Crystal  Space group  Theory  Result  experiment
Mg8NiPt2  Immm  r²SCAN  bare conduction-electron plasma energy E_p 5.11 eV; smallest principal value of unscreened ħω_p 3.72 eV; first (lowest) plasmon energy 12.51 eV; −ε′/ε″ (633 nm) 0.66; total solar absorptance of an opaque surface 30 %; visible transmittance T_vis at a film thickness of 10 nm 28 %  -
Sr2CaNbO6 (strontium calcium niobium oxide)  P21/c  HSE06  magnitude of the largest O magnetic moment within atomic spheres 0.26 Bohr magnetons  -
BaCaPdO3 (barium calcium palladium oxide)  C2/m  r²SCAN  average Bader charge of Ba 1.48 e; average Bader charge of Ca 1.58 e; average Bader charge of Pd 0.73 e; average Bader charge of O -1.26 e  -
Ca2Pd6InB  C2/m  r²SCAN  L* value 81; CIELAB a* -1; b* value 2; C* (CIELAB color) 2  -
Tl2ReI2Cl4  C2/m  r2SCAN+rVV10  electron DOS effective mass 6.5 m_e; CB effective density of states at 300 K 4.2e+20 cm^-3; energy separation to the next conduction band of the same spin 0.00 eV; hole effective mass m_p* 1.9 m_e; hole density-of-states effective mass 3.4 m_e; effective DOS N_v (T = 300 K) 1.6e+20 cm^-3  -
La2Ni3CuGe4 (lanthanum nickel copper germanide)  P-4m2  r²SCAN  L* value 72; CIELAB a* -2; b* value 4; C* (CIELAB color) 4  -
RbCoC4O4  C2/c  r²SCAN  average volume per atom 19 Å^3/atom  volume 19.09 Å³/atom (diffraction)
Na3PbIn3Br8 (sodium lead indium bromide)  R-3m  r2SCAN+rVV10 shifted to the HSE06 gap  optical absorption edge at 1 μm⁻¹ (direct transitions only) 3.69 eV; computed onset energy in excess of the band gap E_g 0.79 eV; optical absorption edge at 10 μm⁻¹ (direct transitions only) 3.83 eV; direct contribution to the absorption coefficient at 589 nm 0.00 per μm; ideal solar cell efficiency η (thickness L = 0.5 μm, direct absorption) 0.5 %  -
Mg-Pd-Zn compound Mg8Pd2Zn  C2/m  r²SCAN  reflectivity for light of wavelength 450 nm 74 %; reflectivity for light of wavelength 550 nm 78 %; reflectivity for light of wavelength 633 nm 80 %; reflectivity for light of wavelength 650 nm 80 %  -
Cs3LiMg2Br8  P-3m1  r2SCAN+rVV10  computed smallest direct band-gap energy E_g,dir 4.97 eV  -
Sc-Mg-Rh-Ga compound Sc4MgRh2Ga  R-3m  r²SCAN  imaginary part of the interband dielectric function at 3 eV 12; imaginary part of the interband dielectric function at 5 eV 9.5  -
MoICl3  Cc  r2SCAN+U+rVV10  average volume per atom 27 Å^3/atom  -